DFT results

Sc6InN7 (R-3m) | DFT-PBEsol | formation energy: -1.76 eV per atom
orthorhombic thallium chloride (TlCl) (Cmcm, No. 63), -0.5% biaxial strain in the (100) plane | DFT-PBE | electron effective mass: 0.29 electron masses; vs experimental value: unstrained TlCl (Pm-3m): electron mass = 0.56 m_e (polaron mass, cyclotron resonance)
monoclinic Tl6AsSbO6 (Cm, No. 8) | HSE06@PBE | calculated band gap: 2.00 eV
ReMoTe4, nanosheet | DFT (LDA) | density of states within about 0.2 eV of the Fermi level: 0.373 states/eV per atom
rhombohedral Pt2Te3 (R-3m, No. 166), +3.6% uniaxial strain along [0001] | PBE+D3(BJ) | volume: 23.8 Å³ per atom; vs experimental value: unstrained Pt2Te3 (R-3m): volume = 23.54 Å³/atom (diffraction)
CoB (Cmcm), +1.2% uniaxial strain along [100] | DFT-PBEsol | density of states at the Fermi level: 0.356 states/eV per atom | mean Fermi velocity: 3.138 10⁵ m/s
Ni2PdSn (F-43m) | MACE-MPA-0 (machine-learned potential) | volume: 14.3 Å³ per atom
InSc2BN4 (P3m1) | mBJ | electron effective mass: 0.36 electron masses
hexagonal HfMnGe (P-62m, No. 189), +1.5% uniaxial strain along [0001] | WC (remark: doubtful: the result may owe much to the strain of another method's geometry) | density of states within about 0.2 eV of the Fermi level: 0.913 states/eV per atom | spin polarisation near the Fermi level: -42.77 % | largest spin moment on one atom: 1.838 μB
rhombohedral rhodium(III) sulfide (Rh2S3) (R-3c, No. 167), at 6 GPa | HSE06@PBE | calculated band gap: 1.09 eV; vs experimental value: Rh2S3 (Pbcn) at ambient pressure: band gap = 0.8 eV (300 K, thermal activation)
calcite-type scandium borate, on the lattice of InBO3 | DFT-PBEsol | lowest optical phonon at the zone centre (negative if imaginary): 191.0 cm⁻¹
Fe3Co2Mn (P4/mmm), -3% biaxial strain in the (001) plane | LAK | magnetic moment: 2.48 μB per atom
α-Al2O3 (R-3c), -3.6% biaxial strain in the (0001) plane | DFT (LDA) | hole mass (harmonic mean over directions): 1.132 m_e | energy relative to the unstrained cell: 43.75 meV/atom | mean in-plane stress, positive in tension: -24.05 GPa
ZrTaSiGe (Pmm2), at 16 GPa | MS2 | volume: 15.6 Å³ per atom
InS, sheet, +1.2% uniaxial strain along a shortest lattice vector | AM05 | electron effective mass: 0.24 electron masses
VMoN2 (R-3m), on the lattice of TiMoN2 | DFT (LDA) | density of states within about 0.2 eV of the Fermi level: 0.835 states/eV per atom | mean Fermi velocity: 4.021 10⁵ m/s
8H-zinc sulfide (P6_3mc, No. 186), at 8 GPa | DFT (LDA) | hole mass (harmonic mean over directions): 0.410 m_e; vs experimental value: ZnS (phase not stated) at ambient pressure: hole mass = 0.58 m_e
trigonal Zr2SSe3 (P-3m1, No. 164) | GFN1-xTB (tight binding) (remark: doubtful: it relaxed to a cell whose proportions differ from the given one's by over 8%) | density of states within about 0.4 eV of the Fermi level: 0.610 states/eV per atom
rhombohedral ReLi2Cl6 (R-3, No. 148) | DFT-PBEsol (remark: not the ground state) | hole mass (harmonic mean over directions): 2.018 m_e | largest spin moment on one atom: 2.450 μB
orthorhombic MnRu3Pt2Pd2 (Pmmm, No. 47) | DFT-PBEsol (remark: not the ground state) | density: 14.48 g/cm³ | mean distance to the nearest neighbour: 2.628 Å | lattice constant a: 3.788 Å | lattice constant b: 3.823 Å | lattice constant c: 7.613 Å | mean distance from the Ru site to its 12 nearest neighbours: 2.674 Å
monoclinic In2AlP2As (Cm, No. 8), -2% uniaxial strain along [010] | DFT (LDA) | volume: 23.9 Å³ per atom
rhombohedral NbMoAl10 (R-3, No. 148) | DFT-PBEsol | lattice constant a: 4.961 Å | lattice constant c: 26.29 Å | density: 4.077 g/cm³ | mean distance to the nearest neighbour: 2.709 Å
trigonal SrBi2O6 (P-31m, No. 162) | DFT-PBE | hole mass (harmonic mean over directions): 3.742 m_e
orthorhombic Hf2ZrRuN4 (Pmmm, No. 47) | SCAN | calculated band gap: 0.00 eV
alpha-quartz SiO2 (P3221), -1.2% biaxial strain in the (10-10) plane | DFT-PBE | lattice constant c: 5.451 Å | density: 2.534 g/cm³ | mean distance to the nearest neighbour: 1.635 Å | shortest distance from Si to its first shell of neighbours: 1.635 Å | longest distance from Si to its first shell of neighbours: 1.639 Å | strain normal to the (10-10) plane: 0.396 %; vs experimental value: unstrained SiO2 (quartz, P3121): a = 4.913, c = 5.405 Å (298 K); unstrained SiO2 (α-quartz (low quartz), P3121): density = 2.65 g/cm³
TiCu (R-3m) | DFT-PBEsol | volume: 13.8 Å³ per atom; vs experimental value: TiCu (P4/mmm): volume = 14.08 Å³/atom (diffraction)
cubic mercuric sulfate (HgSO4) (F-43m, No. 216), at 6 GPa | PET-MAD-S 1.6+D3(BJ) (machine-learned potential) | volume: 22.7 Å³ per atom; vs experimental value: HgSO4 (Pmn21) at ambient pressure: volume = 12.59 Å³/atom (diffraction)
orthorhombic Ca2Mg2OF6 (Pmmn, No. 59), +2% biaxial strain in the (001) plane | PBE+D3(BJ) | calculated band gap: 4.63 eV
Sr2BiNbO6 (Pmm2) | DFT-PBEsol | calculated band gap: 1.37 eV
rhombohedral sodium niobate (NaNbO3) (R3m, No. 160) | DFT-PBEsol (remark: doubtful) | hole mass (harmonic mean over directions): 1.619 m_e
Hf2GeSiO8 (Cmm2), +5.4% shear strain between [001] and [100] | PET-OMat-S (machine-learned potential) | energy relative to the unstrained cell: 11.01 meV/atom | shear stress: 6.098 GPa
trigonal TiSiC2 (P3m1, No. 156), +1% uniaxial strain along [0001] | DFT-PBEsol | lattice constant a: 3.232 Å | lattice constant c: 5.108 Å | density: 3.594 g/cm³ | mean distance to the nearest neighbour: 1.916 Å | shortest distance from C to its first shell of neighbours: 1.885 Å | longest distance from C to its first shell of neighbours: 2.112 Å